Simulation summary

sulvanite-type NbCu3S4
functional: revPBE
calculated smallest valence-to-conduction band separation at the same k-point: 2.04 eV

marcasite-type RuP2 [Pnnm]
functional: HSEsol
average volume per atom: 14 Å³/atom
measured: volume 14.42 Å³/atom (diffraction)

Li6Rb5B11O22 [C2], on the r2SCAN structure
functional: PBEsol-1/2
calculated smallest valence-to-conduction band separation at the same k-point: 7.81 eV

Al2Mn3Si3O12 garnet
functional: PBEsol
unit-cell parameter a: 11.602 Å
measured: a = 11.62 Å (spessartine)

YCd4O(BO3)3 [Cm], on the r2SCAN structure
functional: G0W0 from r2SCAN
calculated band gap: 4.3 eV

LaCu2 [P6/mmm]
functional: PBE0
unit-cell parameter a: 4.364 Å
c-axis lattice parameter: 3.854 Å
measured: a = 4.346, c = 3.82 Å (300 K, powder X-ray diffraction)

CsSbS2 [P2_1/c], on the r2SCAN+rVV10 structure
functional: r2SCANh
calculated band gap: 2.7 eV

Ru3Ba4O10 [Cmce]
functional: r2SCANh
calculated smallest valence-to-conduction band separation at the same k-point: 1.31 eV

alpha-Al2O3 [R-3c]
functional: B3LYP
unit-cell parameter a: 4.779 Å
c-axis lattice parameter: 13.061 Å
measured: a = 4.758 Å (sapphire)

nantokite (CuCl)
functional: r2SCAN0
average volume per atom: 20 Å³/atom
measured: volume 19.90 Å³/atom (diffraction)

zincospiroffite (Zn2Te3O8)
functional: revPBE
remark: it relaxed far from the starting structure
total (electronic + ionic) dielectric constant: 13
measured: static permittivity 16.2 (monoclinic, ceramic, microwave)

orthorhombic perovskite ZrBaS3
functional: optB88-vdW
calculated smallest valence-to-conduction band separation at the same k-point: 1.07 eV
measured: band gap 1.85 eV (distorted perovskite, ceramic, optical measurement)